First-principles data

compound & symmetry & system & functional & remark & result & experiment \\
\hline
L12 AlFe$_3$ & - & (111) facet, 4.2 Å thick & r²SCAN+rVV10 & - & DOS within ~0.2 eV of E$_F$ 0.765 states/eV per atom; spin polarization near the Fermi level -55.48 %; largest local magnetic moment (spin contribution) 2.702 μB & - \\
orthorhombic Ga$_3$PAsSb & Imm2, orthorhombic & (010) facet, 4.1 Å thick & WC & doubtful: it includes the strain energy of another functional's geometry & surface energy per unit area 0.6 J m-2 & - \\
monoclinic Bi$_3$SbSe$_3$Te$_3$ & Pm, monoclinic & 2D sheet, 2-layer slab & PBE+D3(BJ) & - & calculated energy band gap 0.4 eV & - \\
trigonal Li$_2$SnN$_2$ & P$\bar{3}$m1, trigonal & (11$\bar{2}$0) facet, 6.5 Å thick & hybrid DFT (HSE06) & - & valence band maximum below the vacuum level 5.1 eV & - \\
hexagonal CdSe & P6$_3$/mmc, hexagonal & (11$\bar{2}$0) facet, 4.1 Å thick & DFT (PBE) & - & valence band maximum below the vacuum level 6.0 eV & CdSe (phase not stated): ionisation energy 6.62 eV (photothreshold) \\
trigonal C$_2$Si & P3m1, trigonal & - & DFT (LDA) & - & calculated smallest valence-to-conduction band gap at the same k-point 3.157 eV & - \\
B1 InP & - & - & DFT (PBE) & - & a-axis length 5.528 Å; density 5.733 g cm⁻³; average distance from each atom to its closest neighbor 2.764 Å; min. internuclear distance 2.764 Å & InP (cubic, F-43m): density 4.79 g/cm³ \\
cubic AuCdSb & F$\bar{4}$3m, cubic & (110) facet, 9.4 Å thick & DFT (PBE) & - & calculated energy band gap 0.0 eV & - \\
Ta2Se3Te & P3m1 & Bi substituting for Se (site 2 of 6), 1 in 18 & DFT (LDA) & - & DOS within ~0.4 eV of E$_F$ 0.594 states/eV per atom & - \\
orthorhombic ZrRuSi$_2$ & Pmc2$_1$, orthorhombic & (010) facet, 7.1 Å thick & DFT (PBEsol) & - & DOS within ~0.2 eV of E$_F$ 0.847 states/eV per atom & - \\
monoclinic GaNbS$_2$Se$_2$ & Pm, monoclinic & 2D sheet, 2-layer slab & DFT (PBE) & - & calculated energy band gap 0.0 eV & - \\
GaSe & - & 2D sheet & DFT (PBEsol) & - & electron affinity (EA) 3.8 eV & - \\
InGa3As4 & P-43m & - & vdW-DF-C09 & - & mean atomic volume 25 Å^3/atom & - \\
SrHfSbBi & R3m & (11-20) surface, 6.4 Å film & optB88-vdW & - & DOS within ~0.2 eV of E$_F$ 0.927 states/eV per atom & - \\
Ge-I & - & P$_\text{Ge}$ defect, on 1 of 32 sublattice sites & DFT (r2SCAN) & - & a-axis length 5.677 Å; average nearest-neighbor distance at the 4-coordinate dopant site 2.427 Å; change in average atomic volume 0.194 % & - \\
rhombohedral ordered Sc$_{0.5}$In$_{0.5}$ZrN$_2$ & R3m, rhombohedral & In$_\text{Zr}^{0}$ defect (site 1 of 2), pure-element reservoirs, 32-atom supercell & SevenNet-l3i5 (machine-learned potential) & - & E$_f$ 5.0 eV & - \\
α-GeSe & Pnma & - & hybrid DFT (HSE06) & - & calculated energy band gap 1.2 eV & band gap 1.0 eV (single crystal, optical absorption) \\
tetragonal ordered InAs$_{0.8}$Sb$_{0.2}$ & I$\bar{4}$, tetragonal & Sb$_\text{As}^{0}$ defect, pure-element reservoirs, 30-atom supercell & DFT (PBE) & doubtful & E$_f$ 0.3 eV & - \\
TaNb4N5 & P-6m2 & Mo substituting for Ta, 1 in 4 & DFT (PBEsol) & - & DOS within ~0.4 eV of E$_F$ 0.104 states/eV per atom & - \\
rutile IrO$_2$ & - & O$_\text{i}^{0}$ defect, cell size N$_{atoms}$ = 24 & DFT (PBE) & - & DOS within ~0.4 eV of E$_F$ 0.446 states/eV per atom & - \\
Pd2PtNi3Ge2Si & Pm & - & PET-OMat-S (machine-learned potential) & - & isotropic aggregate V$_S$ 2.114 km s⁻¹; θ$_D$ from the mean sound velocity 296.7 K & - \\
rhombohedral PbHgS$_2$ & R3m, rhombohedral & (11$\bar{2}$0) facet, 6.1 Å thick & DFT (r2SCAN) & - & calculated energy band gap 1.6 eV & - \\
C15 CaAl2 & Fd-3m & neutral Al vacancy, 24-atom cell, Al-rich & DFT (PBEsol) & - & E$_f$ 1.5 eV & - \\
tetragonal Al$_2$BP$_3$ & I$\bar{4}$m2, tetragonal & P$_\text{i}^{0}$ defect, cell size N$_{atoms}$ = 30 & PBE+D3(BJ) & - & net spin magnetisation per cell 0.989 μB; largest local magnetic moment (spin contribution) 0.087 μB & - \\